{"compound": "Cd1 Ga4 P4 Se1", "space_group": "R3m", "system": "same cell size and shape as CdAl4P4Se", "method": "M08-HX", "computed minimum vertical band gap [eV]": 4.620}
{"compound": "magnesium mercury oxide Mg2HgO3", "space_group": "P-6m2", "method": "M11", "computed minimum vertical band gap [eV]": 5.930}
{"compound": "N1 Nb1 O2 Sr1", "space_group": "I4cm", "system": "under uniaxial strain of -1% in the [110] direction", "measured": "unstrained N1 Nb1 O2 Sr1 (alloy, I4/mcm): band gap = 1.9 eV (optical absorption edge)", "method": "GGA-PBEsol", "computed minimum vertical band gap [eV]": 1.319}
{"compound": "MgS", "space_group": "R3m", "method": "HSE", "computed minimum vertical band gap [eV]": 4.544}
{"compound": "rubidium aluminate (RbAlO2)", "space_group": "I-42d", "method": "N12", "computed minimum vertical band gap [eV]": 4.220}
{"compound": "dimagnesium silicide (Mg2Si)", "space_group": "Fm-3m", "system": "ε_biax = +1.5% in the (110) plane", "measured": "unstrained Mg2Si (Fm-3m): smallest direct gap = 2.17 eV (roughly, at 77 K, by reflectivity)", "method": "GGA-PBEsol", "remark": "doubtful: the gap is so narrow that the bands may be crossed or inverted", "computed minimum vertical band gap [eV]": 1.634}
{"compound": "Rb2BaMgSb2", "space_group": "P-4m2", "method": "r2SCANh", "computed minimum vertical band gap [eV]": 1.574}
{"compound": "calcium lead selenide Ca2PbSe3", "space_group": "P-3m1", "method": "r²SCAN", "computed minimum vertical band gap [eV]": 2.149}
{"compound": "WZ aluminium arsenide", "system": "under uniaxial strain of +1.2% in the [0001] direction", "measured": "unstrained AlAs (cubic, F-43m): smallest direct gap = 2.95 eV", "method": "HSE", "computed minimum vertical band gap [eV]": 2.635}
{"compound": "cesium sodium lutetium bromide Cs2NaLuBr6", "space_group": "Fm-3m", "system": "same cell size and shape as Cs2NaLuCl6", "method": "LAK", "computed minimum vertical band gap [eV]": 5.141}
{"compound": "F2 O3 Sr2 Zr1", "space_group": "P4/nmm", "system": "same cell size and shape as Sr2TiO3F2", "method": "HSE", "computed minimum vertical band gap [eV]": 5.938}
{"compound": "As3 Ga3 In1 Sb1", "space_group": "Pm", "method": "HISS", "computed minimum vertical band gap [eV]": 0.983}
{"compound": "lanthanum bismuth aluminum oxide LaBiAl2O6", "space_group": "R3", "system": "ε_biax = +1% in the (0001) plane", "method": "HSE", "computed minimum vertical band gap [eV]": 4.653}
{"compound": "tetragonal potassium metaniobate", "method": "optB88-vdW", "computed minimum vertical band gap [eV]": 2.325}
{"compound": "β-strontium carbodiimide", "method": "GGA-PBEsol", "computed minimum vertical band gap [eV]": 4.174}
{"compound": "alpha-zinc diphosphide", "system": "under uniaxial strain of -1.5% in the [001] direction", "measured": "unstrained ZnP2 (P43212): smallest direct gap = 2.46 eV (at an unstated temperature)", "method": "HISS", "computed minimum vertical band gap [eV]": 2.460}